Calculated properties

rVV10 predicts that C18H8B2N4O4 in P-1 (at 2 GPa) (remark: without LO-TO splitting) has a highest zone-center phonon frequency of 3204 cm-1.
PBEsol predicts that CuGa2PSe2 in I-4m2 (remark: without LO-TO splitting) has a highest zone-center phonon frequency of 353 cm-1.
PBEsol predicts that RbMgIrCl6 in P312 (remark: without LO-TO splitting) has a highest zone-center phonon frequency of 330 cm-1.
Measurements on ZrSiS (P4/nmm) find a highest zone-centre phonon of 347 cm⁻¹ (tetragonal PbFCl-type, single crystal, 300 K, Raman spectroscopy). vdW-DF predicts that ZrSiS in P4/nmm (remark: without LO-TO splitting) has a highest zone-center phonon frequency of 332 cm-1.